Calculated properties

DFT-PBE predicts that Cs2LaTa2O8 (cesium lanthanum tantalum oxide) in P4/mmm, no. 123 has a volume of 18 Å³ per atom.

DFT-PBE predicts that TiTaNb2N4 (titanium tantalum niobium nitride) in P4/mmm, no. 123 has a volume of 11 Å³ per atom.

MACE-MPA-0 (machine-learned potential) gives nickel disilicide (NiSi2) in Fm-3m, no. 225 ((001) plane strained biaxially by -1.2%) a lowest optical phonon at the zone centre (negative if imaginary) of 259.5 cm⁻¹.

When BBa2Cl17Zr6 (I4/m) at ambient pressure is measured, the volume is 25.01 Å³/atom (diffraction). DFT-PBEsol gives BBa2Cl17Zr6 in I4/m, no. 87 (at 0.5 gigapascals) a volume of 24 Å³ per atom.